DFT results

InAl₂P₂Sb (Imm2) by PET-OMat-S (machine-learned potential) → cell volume per atom 25 Å3/atom
Ba₂CaMoO₆ (C2/m) by DFT-PBEsol → cell volume per atom 14 Å3/atom; vs measured: Ba2CaMoO6 (Fm-3m): volume = 14.71 Å³/atom (diffraction)
Ce₂Ni₂Al₃Si₅ (Cm) by DFT-r2SCAN → cell volume per atom 16 Å3/atom
Ba₃In₂Bi₃Sb (Cm) by MACE-MPA-0 (machine-learned potential) → cell volume per atom 39 Å3/atom
Pt₈TeSe₇ (R3m) by r²SCAN+D3(BJ) → cell volume per atom 20 Å3/atom
Sc₃AgRh₂Ge₃ (Amm2) by DFT-PBEsol → cell volume per atom 17 Å3/atom
Pd₂NiSi₄ (C2/m) by MACE-MPA-0 (machine-learned potential) → cell volume per atom 15 Å3/atom
SnCd₃S₄ (I4̄2m) by PET-OMAD-S (machine-learned potential) → cell volume per atom 27 Å3/atom